Computed values

crystal, symmetry, case, method, remark, result, experimental value
InSbSe₃, Cm, -, rVV10, -, lattice parameter a 7.097 Å; length of lattice vector b 4.100 Å; unit-cell edge length c 9.692 Å; calculated density 5.752 g/cm3; nearest-neighbor distance averaged over all atoms 2.818 Å; average distance between Se and its 3 nearest neighbours 2.847 Å, "InSbSe3 (α, orthorhombic): density 6.07 g/cm³"
SnSi₄, C2/m, -, DFT-PBEsol, -, formation enthalpy 0.1 eV atom⁻¹, -
HgTaPd, P4/nmm, -, DFT-HSE06, -, calculated band-gap energy 0.0 eV, -
Sc₃InN₄, I4/mmm, P = 3 GPa, DFT-r2SCAN, -, volume 12 Å3/atom, -
K₄PtP₂S₈, P-1, -, B3LYP, -, volume 29 Å3/atom, -
Ag₂Ga₂S₃Se, R3m, in the unit cell of In₂Ga₂S₃Se, r2SCAN+D3(BJ), -, nearest-neighbor distance averaged over all atoms 2.375 Å; average Ag-site bond length (4 nearest neighbors) 2.471 Å, -
Pd₇Cd, Fm-3m, -, r2SCAN+SOC, -, DOS within ~0.2 eV of EF 1.334 states/eV per atom, -
SnSi6C, Cm, -, PET-OMAD-S (machine-learned potential), -, Hill-averaged shear modulus GH 49.15 GPa; Young's modulus (Voigt–Reuss–Hill average) 125.7 GPa; ν_VRH 0.279; longitudinal wave speed cL in a polycrystal 6.871 km s⁻¹; isotropic aggregate VS 3.806 km s⁻¹; Debye temperature derived from elastic moduli 478.9 K, -
Ta₃Sn, Pm-3n, (001) in-plane biaxial strain of -2.4%, DFT-HSE06, -, calculated band-gap energy 0.0 eV, "unstrained Ta3Sn (A15, Pm-3n): band gap 0 eV (a metal, no gap)"
WPtCd, P4/nmm, -, DFT-r2SCAN, -, stiffness matrix element C33 204.3 GPa; stiffness matrix element C44 14.88 GPa; ν_VRH 0.375; longitudinal wave speed cL in a polycrystal 3.659 km s⁻¹; isotropic aggregate VS 1.635 km s⁻¹; Debye temperature derived from elastic moduli 214.1 K, -
tetragonal zircon BiVO4, I41/amd, +1.5% uniaxial strain along [001], DFT-PBEsol, -, "wavenumber of the lowest-lying optical phonon at the Brillouin zone centre (negative if imaginary) 64.89 cm-1; lattice thermal conductivity (κxx + κyy + κzz)/3 at 300 K 2.067 W m-1 K-1; κL (⊥ c, 300 K) 1.832 W m-1 K-1; κL along the c axis at 300 K 2.535 W m-1 K-1; average lattice thermal conductivity of the isotopically pure crystal at 300 K 2.067 W m-1 K-1", "unstrained BiVO4 (C2/c): thermal conductivity 1.74 W/(m K) (polycrystal, 96% dense, 295 K, laser flash diffusivity with DSC heat capacity)"
Pb6S5, C2/m, -, DFT-HSE06, without LO-TO splitting, top zone-centre optical mode 228 cm-1, -
BaSrCo₂Ga₂Sn₄, Amm2, -, DFT-r2SCAN, without LO-TO splitting, top zone-centre optical mode 250 cm-1, -
Cd₂SnS₄, I-42m, -, DFT-r2SCAN, -, hole eff. mass (directional harmonic avg.) 0.901 m_e; largest normal-mode wavenumber at the simulation cell's Brillouin-zone center 349.3 cm-1, -
AlB₅Sb₅As, Pm, -, DFT-HSE06, -, calculated lowest direct band-gap energy E_dir 1.183 eV; hole eff. mass (directional harmonic avg.) 0.223 m_e, -
Ac₄N₂O₂BrCl, Cm, -, r2SCAN+D3(BJ)-ATM, -, calculated band-gap energy 2.0 eV, -